DFT results

Task: estimate the PBEsol result for zinc-blende CdTe [F-43m].
Answer: computed bandgap 0.6 eV
Experimentally, it has a band gap of 1.44 eV (β, 300 K).

Task: estimate the HSE06 result for the (11-20) surface of AgScS2 [R3m] (3.8 Å film).
Answer: electron affinity χ 3.4 eV

Task: estimate the PBEsol result for a neutral C vacancy in Si2CGe [P-4m2] (32-atom cell).
Answer: density of states N(E) averaged over approximately E_F ± 0.4 eV 0.281 states/eV per atom

Q: What does HSE06@PBE give for a two-dimensional (2D) nanosheet of Sb2Se3 (antimony(III) selenide) [Pnma] (1-layer-thick film)?
A: The computed min. direct gap is 1.385 eV.
When bulk Sb2Se3 (orthorhombic, Pnma) is measured, the smallest direct gap is 1.17 eV (298 K).

Q: What does HSE06 give for the neutral S_Cd defect in ordered Cd0.5Hg0.5S0.5Te0.5 [P3m1] (36 atoms per supercell)?
A: The net spin magnetic moment per cell is 2.01 μ_B and the largest local spin magnetic moment μ_spin is 0.461 μ_B.

Task: estimate the HSE06@PBE result for a two-dimensional (2D) nanosheet of orthorhombic thallous iodide (thickness of 3 layers).
Answer: computed min. direct gap 2.757 eV
Measurements on bulk TlI (Cmcm) find a band gap of 2.87 eV (single crystal, 2 K, polarised reflectance).

Task: estimate the PBEsol result for cubic perovskite caesium cadmium chloride.
Answer: compression modulus 36 GPa

Task: estimate the PBE+U result for Zn4TeSe3 [P-43m].
Answer: hole effective mass m_h* harmonically averaged over directions 0.211 m_0, Hill shear modulus 25.21 GPa, Young's modulus (Voigt–Reuss–Hill average) 65.12 GPa, highest Γ-point phonon frequency of the simulation cell 194.0 cm-1 and ΔH_mix relative to ZnSe (F-43m) and ZnTe (F-43m) 17.31 meV atom⁻¹

Q: What does HSEsol give for a sheet of 2H-WTe2 [P63/mmc] (1 layer)?
A: The electron affinity χ is 3.5 eV.

Q: What does r²SCAN give for MgGe3O4 [Amm2] (remark: doubtful: it includes the strain energy of another functional's geometry)?
A: The formation energy from the elements is -1.5 eV per atom.

Task: estimate the PBEsol result for the (1 1 0) B2 HfOs surface (11.4 Å slab).
Answer: work function φ 4.6 eV

Q: What does PBE give for the (100) surface of VCoAg [Imm2] (7.5 Å film) (remark: doubtful)?
A: The density of states N(E) averaged over approximately E_F ± 0.2 eV is 1.112 states/eV per atom.

Task: estimate the PBEsol result for the Ga_Si defect in cristobalite silicon dioxide [P41212] (1 of 8 replaced).
Answer: net spin magnetic moment per cell 1 μ_B and largest local spin magnetic moment μ_spin 0.171 μ_B

Task: estimate the r2SCAN+D3(BJ) result for a two-dimensional (2D) nanosheet of ordered InTe0.5Se0.5 [P3m1] (1-layer-thick film).
Answer: energy of cleavage 0.2 J/m²

Q: What does LDA give for a sheet of Ga2TeSe [P-3m1] (1 layer)?
A: The computed bandgap is 1.1 eV.
When GaTe0.5Se0.5 (alloy, monoclinic, C2/m) is measured, the band gap is 1.8 eV (nanostructure, photoluminescence).

Q: What does HSE06@PBE give for a (1 0 0)-oriented surface of HfGeO4 (hafnium germanate) [Cmmm] (13.2 Å slab)?
A: The computed bandgap is 2.7 eV.